crystal, symmetry, case, measured, theory, remark, result
CsCl-type H4NF, -, -, H4NF (P63mc): volume 10.17 Å³/atom (diffraction), SevenNet-0 (machine-learned potential), -, mean atomic volume 6.1 Å³/atom
Zn3Hg3Se2S2Te2, Cm, -, -, PBEsol, -, mean atomic volume 26.1 Å³/atom
GaB2NAs2, P3m1, at p = 6 GPa, -, r2SCAN, without LO-TO splitting, highest Γ-point phonon frequency 932 1/cm
CaGeSeO6, P312, -, -, r2SCAN, without LO-TO splitting, highest Γ-point phonon frequency 740 1/cm
rhombohedral LaAlO3, R-3c, "+1.6% uniaxial strain along [0001], other dimensions held", "unstrained LaAlO3 (perovskite, R-3c): band gap 5.6 eV", r2SCAN, -, computed lowest direct band-gap energy E_dir 4.426 eV
Mg5Se2Te3, I-4m2, -, -, HSE06, -, mean atomic volume 30.6 Å³/atom
BiCaPO6, P312, -, -, r2SCAN, doubtful, mh* (harmonic average over directions) 4.100 m0
InY3Mg2, P-3m1, -, -, MACE-MPA-0 (machine-learned potential), -, elastic modulus C44 24.94 GPa; Poisson's ratio (Voigt–Reuss–Hill average) 0.257; longitudinal sound velocity vl (polycrystalline) 4.480 km s⁻¹; transverse sound velocity vt of the polycrystalline aggregate 2.563 km s⁻¹; elastic Debye temperature θD 282.2 K
AlZnNb4C2, P-6m2, -, -, HSE06, -, mean atomic volume 14.5 Å³/atom
ZnPdV4, P4/mmm, -, -, PBEsol, -, formation energy from the elements -0.06 eV per atom
AlInTe2, I4/mcm, -, -, PET-OMat-S (machine-learned potential), -, mean atomic volume 31.8 Å³/atom
GeO2, C2, -, "GeO2 (P42/mnm): static permittivity 14.5 (single crystal, in the basal plane, infrared reflectance)", PBEsol, -, static relative permittivity 5.3
NaHSe, C2, -, -, PBEsol, -, "lowest q = 0 optical phonon frequency ν_opt (minus sign if imaginary) 48.44 1/cm; relative permittivity εr (electronic contribution, averaged over directions) 2.954; n_avg (long-wavelength limit, mean over directions) 1.719"
Pt4HfSe9Te, P3m1, -, -, optB88-vdW, -, mean atomic volume 23.3 Å³/atom
SnTlYI6, P312, same cell size and shape as YTlGeI6, -, MS-PBEl, -, computed lowest direct band-gap energy E_dir 2.965 eV
CdSiN2, I-42d, -2.4% biaxial strain parallel to (001), -, r2SCAN, -, strain along the (001) plane normal 3.219 %